crystal; symmetry; functional; result; experimental value
Sc4GeAs2Se; P2/m; DFT (r2SCAN); "Sc 3d contribution to N(EF) in states per eV per Sc atom 0.19; Ge 4s contribution to N(EF) in states per eV per Ge atom 0.001; Ge 4p contribution to N(EF) in states per eV per Ge atom 0.23; As 4s contribution to N(EF) in states per eV per As atom 0.001; As 4p contribution to N(EF) in states per eV per As atom 0.075; Se 4p contribution to N(EF) in states per eV per Se atom 0.030"; -
YIr4Si2; P42/mnm; DFT (r2SCAN); "CIELAB lightness 78; color coordinate a* 0.00; CIE b* -5; C* 5"; -
lead mercury iodide (PbHgI2); #160; r2SCAN+rVV10; "E above hull 99 meV/atom; cohesive energy 2.14 eV per atom; mass density 6.59 g/cm3; E_form (SOC) -0.365 eV per atom"; -
Y-Au-In compound Y2Au15In2; #166; DFT (r2SCAN); DOS(EF) 0.34 per eV per atom; -
yttrium germanide (Y2Ge); #189; DFT (r2SCAN); "mean Bader atomic volume of yttrium 20.1 Å3; mean Bader atomic volume of germanium 37.4 Å3"; -
NiPd5Al6; Immm; DFT (r2SCAN); "G 63.1 GPa; Young's modulus of elasticity 169 GPa; Poisson's coefficient ν 0.34; mass density 7.54 g/cm3; bulk modulus 171 GPa; universal anisotropy index A^U 1.3"; -
K2WO2(P2O7); #15; DFT (r2SCAN); atomic volume 15 Å3/atom; volume = 15.08 Å³/atom (diffraction)
titanium silicide (Ti5Si); #155; DFT (r2SCAN); "Vzz(Si) -3.17 ×10²¹ V/m²; Si quadrupolar asymmetry parameter ηQ 0.00"; -
zirconium zinc oxide (Zr3Zn2O); #213; DFT (r2SCAN); compression modulus 134 GPa; -
Ti-Ta-Rh compound Ti2Ta2Rh; #139; DFT (r2SCAN); ρλ product along the least favorable axis 22.5 ×10⁻¹⁶ Ω m²; -
Ra2Fe(HP2O7)(P2O7); #1; r2SCAN+U; "mean Bader atomic volume of radium 28.4 Å3; mean Bader atomic volume of iron 7.4 Å3; mean Bader atomic volume of hydrogen 1.2 Å3; mean Bader atomic volume of phosphorus 2.8 Å3; mean Bader atomic volume of oxygen 15.6 Å3"; -
mercury bromide (HgBr2); #164; r2SCAN+rVV10 shifted to the HSE06 gap; "static index of refraction (electronic only) 2.23; optical permittivity ε_opt 4.97; RI at 589 nm 2.35; long-wavelength refractive-index anisotropy 0.025; Δn at 589 nm 0.014; Abbe no. 12"; HgBr2 (Cmc21): refractive index = 1.879 (at 589 nm, least principal value)
gold gallium antimonide (AuGaSb); #2; DFT (r2SCAN); "ε2^inter(0.5 eV) 66; ε2^inter(0.75 eV) 60; ε2^inter(1 eV) 61; ε2^inter(1.25 eV) 56; ε2^inter(1.5 eV) 44; ε2^inter(2 eV) 28"; -
Sr6Bi2PSe; P21/c; r2SCAN+rVV10; "Vzz(Se) -4.65 ×10²¹ V/m²; Se quadrupolar asymmetry parameter ηQ 0.85"; -
CsFeSbF6; P1; hybrid DFT (HSE06); maximum absolute site-projected moment within Fe spheres 3.37 μ_B; -
Ag2TaBr8; P2/m; r2SCAN+rVV10; "spectral reflectance R(λ) at 450 nm 19 %; spectral reflectance R(λ) at 550 nm 23 %; spectral reflectance R(λ) at 633 nm 23 %; spectral reflectance R(λ) at 650 nm 23 %"; -
NaCrP2S6; #14; r2SCAN shifted to the HSE06 gap; "static index of refraction (electronic only) 2.35; optical permittivity ε_opt 5.54; RI at 589 nm 2.53; long-wavelength refractive-index anisotropy 0.349; Δn at 589 nm 0.466; Abbe no. 8.0"; -
V-Mn-Ga compound V2Mn2Ga; #6; DFT (r2SCAN); E_form -0.3 eV per atom; -
Na2Mn3Br6Cl2; #166; r2SCAN+U+rVV10; energy separation to the next valence band of the same spin 0.04 eV; -
cesium platinum uranium oxide (Cs2PtU3O12); #166; DFT (r2SCAN); "electron effective mass for density of states calculations 12 m₀; effective density of states in the conduction band at 300 K 1.1e+21 cm^-3; energy difference between the first and second conduction bands 0.00 eV; valence-band hole effective mass 1.6 m₀; hole DOS mass mdh 1.7 m₀; effective density of states in the valence band at 300 K 5.6e+19 cm^-3"; -
calcium manganese sulfide (CaMn4S8); #166; DFT (r2SCAN); "mean Bader effective charge QB of Ca 1.55 e; mean Bader effective charge QB of Mn 1.34 e; mean Bader effective charge QB of S -0.87 e"; -
Hf-Mn-In compound Hf3Mn8In; #156; DFT (r2SCAN); net magnetization 0.0 μ_B/atom; -
KTlSiTe2S; #12; hybrid DFT (HSE06); "calculated Eg^dir 2.22 eV; calculated band gap in the presence of spin-orbit coupling 1.98 eV; calculated smallest direct gap including spin–orbit coupling (SOC) 2.06 eV"; -
indium gallium fluoride (In2GaF5); #123; DFT (r2SCAN); average electron effective mass 0.74 m₀; -